Simulation summary

We ran PBE0@PBE on monoclinic AlGa3O6 (Cm) (+2% biaxial strain in (010), no Poisson relaxation) and found that its calculated E_g^dir is 4.932 eV. Experiment gives Al0.5Ga1.5O3 (alloy, monoclinic beta, C2/m) a band gap of 5.15 eV (film, XPS energy loss onset).
When tetragonal CsLaMoO5 (P4/nmm) (pressurized to 3 GPa) is calculated with vdW-DF-C09, the calculated E_g^dir is 3.063 eV.
We ran PET-OMat-S (machine-learned potential) on monoclinic Ti2IrPtSi4 (Pm) and found that its shear modulus (VRH average) is 29.74 GPa and its isotropic Young's modulus in the Voigt–Reuss–Hill (VRH) scheme is 84.02 GPa.
We ran DFT-LDA on L12 Ni3Fe (Pm-3m) (remark: doubtful) and found that its mean magnitude of the group velocity on the Fermi surface is 2.686 10⁵ m/s.